Calculated properties

Compound & Space group & Case & Functional & Remark & Result & experiment \\
\hline
orthorhombic Ni2 P1 Sn1 & Pnma & - & r²SCAN & - & incompressibility 140 GPa & - \\
orthorhombic Ba3 In2 O6 & Pmc2$_1$ & - & r²SCAN & - & magnetic moment 0.00 Bohr magnetons per atom & - \\
hexagonal As1 Ni2 Te2(0001) & P6$_3$/mmc & - & RPBE & - & DFT-RPBE adsorption energy E$_{ads}$ of O 2.152 eV; *OOH adsorption energy ΔE from RPBE 4.52 eV; ΔE_O* − ΔE_OOH* from RPBE -2.37 eV & - \\
Nb5C2 & C2/c & dilute P solute & r²SCAN & - & ΔH$_{sol}$(P on C site) -1.35 eV; ΔH$_{sol}$(P on C site) at saturation 1.56 eV; ΔV per P-for-C substitution 10.7 Å^3 & - \\
orthorhombic Sn2 Th1 W1(210) & Pnma & - & r2SCAN+rVV10 & - & workfunction 4.09 eV & - \\
orthorhombic O9 Te2 V2 & Fdd2 & - & HSE & - & calculated E$_{gap}$ 3.59 eV & optical gap 2.0 eV (roughly, from the cutoff near 620 nm, at an unstated temperature, by optical transmission, on a single crystal) \\
rhombohedral Ni3 Sr1 & R-3m & - & r²SCAN & - & theoretical density 7.11 g/cm3; ΔE vs. competing phases 76 meV atom⁻¹; cohesive energy 3.88 eV atom⁻¹; density of states at the Fermi energy 0.74 per eV per atom & - \\
orthorhombic Ba2 Sn1 & Pnma & - & r2SCAN+rVV10 & - & theoretical density 5.04 g/cm3; ΔE vs. competing phases -63 meV atom⁻¹; cohesive energy 3.43 eV atom⁻¹ & - \\
monoclinic Cl2 O7 Sm2 Ta2 & C2/m & start: r²SCAN & G0W0 from r2SCAN & 4f levels left out & lowest direct r2SCAN+G0W0 bandgap 5.40 eV; energy difference between the lowest direct and fundamental quasiparticle gaps (G₀W₀, r²SCAN starting point) 0.25 eV & - \\
cubic Hg1 Pd12 Th3 & Im-3m & - & r²SCAN & - & incompressibility 148 GPa & - \\
cubic Cd1 Pb15 Te16(211) & Im-3m & - & r²SCAN & - & E$_{surf}$ 0.34 J/m² & - \\
tetragonal Mo1 N1 Zr1 & P4/nmm & - & GGA-PBEsol & - & E$_{form}$ -1.26 eV atom⁻¹ & - \\
orthorhombic Al1 Sb1 Te1 Zn1 & Pmn2$_1$ & - & HSE & - & calculated E$_{gap}$ 2.18 eV & - \\
ScZr4Te8 & R-3m & - & r²SCAN & - & theoretical density 6.11 g/cm3; ΔE vs. competing phases 24 meV atom⁻¹; cohesive energy 4.58 eV atom⁻¹; density of states at the Fermi energy 0.48 per eV per atom & - \\
triclinic Ba7 Ca1 O36 Ti20 & P1 & - & r2SCAN+U & - & theoretical density 5.31 g/cm3; ΔE vs. competing phases 55 meV atom⁻¹ & - \\
sinoite (disilicon dinitride oxide) & - & Sb dopant on a Si site & r2SCAN, against HSE06's band edges & - & acceptor energy level E$_A$ measured from the top of the valence band 3.57 eV; deepest defect level measured from the nearest band edge 3.04 eV & - \\
Y6Cu2Ag & Immm & - & r²SCAN & - & calculated E$_{gap}$ 0.00 eV & - \\
hexagonal Co3 Mo2 Si1(11-20) & P6$_3$/mmc & no spin & GGA-PBEsol & - & E$_{surf}$ 3.05 J/m² & - \\
trigonal MgSb$_2$O$_6$ (magnesium antimonate) & P-31m & - & HSE & - & E$_{form}$ -1.72 eV atom⁻¹ & MgSb2O6 (bystromite (tetragonal), P42/mnm): formation enthalpy -1743 kJ/mol (powder, 298.15 K, high-temperature oxide melt solution calorimetry) \\
cubic Co3 Ru1 & Pm-3m & - & r²SCAN & - & calculated E$_{gap}$ 0.00 eV & - \\
orthorhombic Au3 Ca3 In1 & Pnma & - & r²SCAN & - & V/N 24.4 Å3/atom & - \\
orthorhombic Al1 Si2 Tm2 & Immm & - & r²SCAN & - & V/N 19.4 Å3/atom & volume 19.32 Å³/atom (diffraction) \\
Ca2Nb2O7 & P21 & Ge on Nb's site & r2SCAN, against HSE06's band edges & - & donor ionisation energy (E$_C$ − E$_D$) 3.15 eV; acceptor energy level E$_A$ measured from the top of the valence band 1.46 eV; deepest defect level measured from the nearest band edge 1.46 eV; peak emission energy E$_{em}$ of the defect 1.71 eV; classical barrier for nonradiative carrier capture 0.49 eV & - \\
monoclinic Fe1 Sb1 Se1 & P2$_1$/c & temperature: 300, doping: 20 & r2SCAN with spin-orbit coupling & - & electron m*$_{cond}$ at n = 10²⁰ cm⁻³ and 300 K 3.13 mₑ; power factor S²σ at optimal electron doping at room temperature for a relaxation time of 10 fs 19.4 μW/(cm K²); best-axis power factor S²σ at optimal electron doping at room temperature for a relaxation time of 10 fs 26.6 μW/(cm K²); conductivity effective mass at a hole concentration of 10²⁰ cm⁻³ and 300 K 1.89 mₑ; peak thermoelectric power factor (PF) for holes at room temperature with a constant relaxation time of 10 fs 19.0 μW/(cm K²); peak thermoelectric power factor (PF) for holes along the most favourable axis at room temperature with a constant relaxation time of 10 fs 28.7 μW/(cm K²) & - \\